Calculations on InAl$_5$AsSb$_5$ in P3m1 with DFT-HSE06 yield a lattice constant a of 4.356 Å, a lattice constant c of 21.31 Å, a density of 4.427 g/cm³, a mean distance to the nearest neighbour of 2.633 Å, a shortest distance from As to its first shell of neighbours of 2.459 Å and a longest distance from As to its first shell of neighbours of 2.661 Å.
Calculations on Ba3GeO5 in P-43m with DFT-HSE06 yield a lattice constant a of 5.564 Å, a density of 5.444 g/cm³ and a mean distance to the nearest neighbour of 2.186 Å. In experiments on Ba3GeO5 (tetragonal), the density is 5.79 g/cm³.
Calculations on ordered Ba$_{0.5}$Ca$_{0.5}$Au in P4/mmm with DFT-r2SCAN yield a lattice constant a of 3.823 Å, a lattice constant c of 7.524 Å, a density of 8.629 g/cm³ and a mean distance to the nearest neighbour of 3.211 Å.
Calculations on WInO$_4$ in P2$_1$/c (-2.4% uniaxial strain along [100]) with DFT-r2SCAN yield a lattice constant a of 5.576 Å, a lattice constant b of 4.830 Å, a lattice constant c of 5.663 Å, a density of 8.387 g/cm³, a mean distance to the nearest neighbour of 1.966 Å and a shortest distance from O to its first shell of neighbours of 1.916 Å.
With DFT-r2SCAN, we obtain for AlBP$_2$ in P3m1 (-2% uniaxial strain along [11-20]) a lattice constant a of 3.503 Å, a lattice constant c of 6.000 Å, a density of 2.631 g/cm³, a mean distance to the nearest neighbour of 2.078 Å, a shortest distance from Al to its first shell of neighbours of 2.252 Å and a longest distance from Al to its first shell of neighbours of 2.373 Å.
With DFT-PBEsol, we obtain for GdCuO2 in P63/mmc (at 1.5 GPa) a lattice constant a of 3.571 Å, a lattice constant c of 11.23 Å, a density of 6.769 g/cm³, a mean distance to the nearest neighbour of 1.917 Å, a shortest distance from Cu to its first shell of neighbours of 1.790 Å and a longest distance from Cu to its first shell of neighbours of 1.790 Å.
Calculations on Cu$_2$O in Pn$\bar{3}$m with DFT-r2SCAN yield a lattice constant a of 4.246 Å, a density of 6.208 g/cm³, a mean distance to the nearest neighbour of 1.839 Å, a shortest distance from Cu to its first shell of neighbours of 1.839 Å and a longest distance from Cu to its first shell of neighbours of 1.839 Å. Experimentally, it has a = 4.26 Å (cubic) and a density of 6 g/cm³ (cubic).
Calculations on HfNbCN in R3m with DFT-PBEsol yield a lattice constant a of 3.167 Å, a lattice constant c of 15.59 Å, a density of 10.94 g/cm³ and a mean distance to the nearest neighbour of 2.229 Å.
Calculations on MgTe in R3m (at 0.5 GPa) with DFT-r2SCAN yield a lattice constant a of 4.552 Å, a lattice constant c of 33.40 Å, a density of 3.788 g/cm³, a mean distance to the nearest neighbour of 2.785 Å, a shortest distance from Te to its first shell of neighbours of 2.783 Å and a longest distance from Te to its first shell of neighbours of 2.789 Å. In experiments on MgTe (wurtzite, P63mc) at ambient pressure, the density is 3.85 g/cm³.
Calculations on SrRu$_2$GaAs in I4mm with DFT-r2SCAN yield a lattice constant a of 4.334 Å, a lattice constant c of 10.30 Å, a density of 7.454 g/cm³, a mean distance to the nearest neighbour of 2.607 Å and a mean distance from Ga to its 4 nearest neighbours of 2.454 Å.
With r2SCAN+rVV10, we obtain for Sn$_3$TeSe$_8$ in R$\bar{3}$m a lattice constant a of 7.704 Å, a lattice constant c of 18.90 Å, a density of 5.721 g/cm³ and a mean distance to the nearest neighbour of 2.725 Å.
With r2SCAN+D3(BJ), we obtain for C$_4$N$_6$ in Cmce (remark: doubtful) a lattice constant a of 6.521 Å. As measured, it has a = 6.675, b = 9.034, c = 9.428 Å (150 K, diffraction, on the paper's own axes).
With DFT-r2SCAN, we obtain for Cu$_2$B$_2$STe$_2$Se in C2 a lattice constant a of 11.21 Å, a lattice constant b of 5.599 Å, a lattice constant c of 5.279 Å, a density of 5.807 g/cm³, a mean distance to the nearest neighbour of 2.143 Å and a β of the conventional cell of 117.3 °.
With DFT-r2SCAN, we obtain for ZnCdSb$_2$P$_2$ in P1 a lattice constant a of 4.624 Å, a lattice constant b of 6.016 Å, a lattice constant c of 6.230 Å, a density of 5.362 g/cm³, a mean distance to the nearest neighbour of 2.446 Å and a mean distance from Cd to its 4 nearest neighbours of 2.794 Å.
Calculations on BaSrSc$_4$S$_4$Se$_4$ in C222 (at 4 GPa) with DFT-HSE06 yield a lattice constant a of 6.692 Å, a lattice constant b of 10.48 Å, a lattice constant c of 10.41 Å, a density of 3.861 g/cm³, a mean distance to the nearest neighbour of 2.546 Å and a mean distance from the Sc site to its 4 nearest neighbours of 2.501 Å.
With DFT-PBEsol, we obtain for BaHgAsH in P4/nmm (-1% biaxial strain in the (001) plane) a lattice constant a of 4.484 Å, a lattice constant c of 8.595 Å, a density of 7.952 g/cm³, a mean distance to the nearest neighbour of 2.712 Å, a shortest distance from H to its first shell of neighbours of 2.612 Å and a longest distance from H to its first shell of neighbours of 2.612 Å.
Calculations on Cu2SnCl6 in R3 with r2SCAN+D3(BJ) yield a lattice constant a of 6.354 Å, a lattice constant c of 17.66 Å, a density of 3.700 g/cm³, a mean distance to the nearest neighbour of 2.249 Å, a shortest distance from Cl to its first shell of neighbours of 2.217 Å and a longest distance from Cl to its first shell of neighbours of 2.224 Å.
Calculations on CoPt4 in I4/m with DFT-r2SCAN yield a lattice constant a of 6.136 Å, a lattice constant c of 3.897 Å, a density of 19.00 g/cm³, a mean distance to the nearest neighbour of 2.718 Å and a mean distance from Co to its 12 nearest neighbours of 2.741 Å.
Calculations on Hf$_2$Pt$_2$ZnHg in C2/m (-0.8% biaxial strain in the (001) plane) with DFT-r2SCAN yield a lattice constant a of 8.857 Å, a lattice constant b of 4.379 Å, a lattice constant c of 5.506 Å, a density of 15.81 g/cm³, a mean distance to the nearest neighbour of 2.706 Å and a shortest distance from Zn to its first shell of neighbours of 2.683 Å.
Calculations on AgCuIn$_2$Te$_4$ in I$\bar{4}$ with DFT-HSE06 yield a lattice constant a of 6.376 Å, a lattice constant c of 12.73 Å, a density of 5.849 g/cm³, a mean distance to the nearest neighbour of 2.691 Å, a shortest distance from Te to its first shell of neighbours of 2.621 Å and a longest distance from Te to its first shell of neighbours of 2.821 Å.
With DFT-HSE06, we obtain for TiGeO$_4$ in I$\bar{4}$m2 (-3% biaxial strain in the (001) plane) a lattice constant a of 3.582 Å, a lattice constant c of 9.978 Å, a density of 4.787 g/cm³, a mean distance to the nearest neighbour of 1.863 Å, a shortest distance from Ge to its first shell of neighbours of 1.847 Å and a longest distance from Ge to its first shell of neighbours of 1.924 Å.
Calculations on ZrCo2P2 in P-3m1 (at 4.5 GPa) with DFT-r2SCAN yield a lattice constant a of 3.615 Å, a lattice constant c of 6.005 Å, a density of 6.621 g/cm³, a mean distance to the nearest neighbour of 2.257 Å, a shortest distance from Co to its first shell of neighbours of 2.157 Å and a longest distance from Co to its first shell of neighbours of 2.177 Å.
Calculations on BaSrAl$_4$O$_8$ in P$\bar{3}$1m with DFT-r2SCAN yield a lattice constant a of 5.269 Å, a lattice constant c of 7.903 Å, a density of 4.027 g/cm³, a mean distance to the nearest neighbour of 1.899 Å and a mean distance from Al to its 4 nearest neighbours of 1.759 Å.
With r2SCAN+D3(BJ), we obtain for C$_4$F$_{12}$P$_2$ in P$\bar{1}$ (remark: doubtful) a lattice constant a of 5.060 Å, a lattice constant b of 6.715 Å and a lattice constant c of 7.993 Å. Experiment gives it a = 5.297, b = 6.816, c = 8.028 Å (173 K, X-ray structure determination, on the paper's own axes).
Calculations on CuIn$_3$P$_2$S$_2$ in P$\bar{4}$m2 with DFT-r2SCAN yield a lattice constant a of 4.082 Å, a lattice constant c of 11.26 Å, a density of 4.725 g/cm³ and a mean distance to the nearest neighbour of 2.458 Å.
With DFT-r2SCAN, we obtain for Y$_2$ScIn$_2$ in Immm a lattice constant a of 4.606 Å, a lattice constant b of 6.544 Å, a lattice constant c of 9.161 Å, a density of 5.441 g/cm³ and a mean distance to the nearest neighbour of 3.052 Å.
With DFT-r2SCAN, we obtain for LaZrBi in P4/nmm a lattice constant a of 4.501 Å, a lattice constant c of 8.758 Å, a density of 8.221 g/cm³, a mean distance to the nearest neighbour of 3.190 Å and a mean distance from Bi to its 9 nearest neighbours of 3.251 Å.
Calculations on CaMgRh$_2$N$_2$ in P4/mmm with DFT-r2SCAN yield a lattice constant a of 3.375 Å, a lattice constant c of 3.778 Å, a density of 5.755 g/cm³, a mean distance to the nearest neighbour of 2.055 Å, a mean distance from Ca to its 4 nearest neighbours of 2.386 Å and a mean distance from Mg to its 4 nearest neighbours of 2.386 Å.
Calculations on Mg5ZnO6 in Amm2 with DFT-r2SCAN yield a lattice constant a of 4.203 Å, a lattice constant b of 3.481 Å, a lattice constant c of 18.06 Å, a density of 3.555 g/cm³ and a mean distance to the nearest neighbour of 2.004 Å.
With DFT-r2SCAN, we obtain for CoNiCuAl2 in P3m1 a lattice constant a of 3.926 Å, a lattice constant c of 4.852 Å, a density of 6.028 g/cm³ and a mean distance to the nearest neighbour of 2.378 Å.
With DFT-r2SCAN, we obtain for K$_3$O$_4$F in I4/mmm a lattice constant a of 3.826 Å, a lattice constant c of 18.82 Å, a density of 2.414 g/cm³ and a mean distance to the nearest neighbour of 1.965 Å.
Calculations on Ti$_2$HgCl$_4$ in C2/m (at 0.5 GPa) with r2SCAN+D3(BJ) yield a lattice constant a of 17.80 Å, a lattice constant b of 3.202 Å, a lattice constant c of 5.811 Å, a density of 4.397 g/cm³, a mean distance to the nearest neighbour of 2.553 Å and a shortest distance from Ti to its first shell of neighbours of 2.430 Å.